| Compound | Space group | System | Theory | Remark | Calculated bandgap energy [eV] | expt. |
|---|---|---|---|---|---|---|
| SnSi5Ge6 | Pmm2 | +1.5% uniaxial strain along [010], other dimensions held | DFT-LDA | doubtful: the gap is so narrow that the bands may be crossed or inverted | 0.13 | - |
| scandium aluminum phosphide (Sc$_{2}$AlP$_{3}$) | P-6m2 | under 10 GPa pressure | RPBE | - | 0.00 | - |
| Hf$_{2}$Zr$_{2}$Si$_{3}$Ge | Pm | (001)-plane biaxial strain: +2.4%, cell clamped out of plane | DFT (PBEsol) | - | 0.00 | - |
| beta-Si3N4 | P63/m | -2.4% biaxial strain in the (10-10) plane, other dimensions held | HSE06@PBE | - | 6.09 | unstrained Si3N4 (amorphous): band gap 5.0 eV (stoichiometric) |
| Ge2SbGaTe5 | P3m1 | -1.5% biaxial strain in the (0001) plane | LDA (VWN) | - | 0.00 | - |
| aluminum sulfide (Al$_{6}$S$_{7}$) | P2$_{1}$/m | - | HSE06@PBE | - | 0.54 | - |
| CdZnSSe | P3m1 | biaxially strained by +1% in the (0001) plane | GW (G0W0 from LDA) | - | 1.82 | Cd0.5Zn0.5S0.5Se0.5 (wurtzite, P63mc): band gap 2.43 eV (film, 300 K, optical transmission) |
| Na2CoSnO4 | C2/m | +2% biaxial strain in the (001) plane | DFT (r2SCAN) | - | 1.17 | - |
| niobium ruthenium aluminum carbide (Nb$_{4}$RuAlC$_{2}$) | P-3m1 | applied [0001]–[11-20] shear of +4.5% | DFT (PBEsol) | - | 0.00 | - |
| Ba$_{6}$GeSnO$_{2}$ | P4/mmm | - | WC | - | 0.00 | - |
| CsKTeCl6 | F-43m | +4.5% biaxial strain in the (111) plane | hybrid DFT (HSE06) | - | 3.58 | - |
| In$_{2}$Al$_{2}$P$_{3}$As | R3m | cell parameters taken from In$_{2}$Ga$_{2}$P$_{3}$As | hybrid DFT (HSE06) | - | 1.52 | - |
| strontium tin titanium oxide (Sr$_{2}$SnTiO$_{6}$) | I4/m | - | PW91 | - | 3.08 | - |
| GeAl2O4 | Fd-3m | - | DFT-LDA | - | 1.87 | - |
| zinc-blende aluminium nitride | - | under 3 GPa pressure | DFT-LDA | - | 3.23 | AlN (zinc blende, F-43m) at ambient pressure: band gap 5.34 eV (indirect) |
| Lu$_{2}$O$_{3}$ (lutetium(III) oxide) | R3m | - | hybrid DFT (HSE06) | - | 4.36 | Lu2O3 (cubic, Ia-3): band gap 5.8 eV |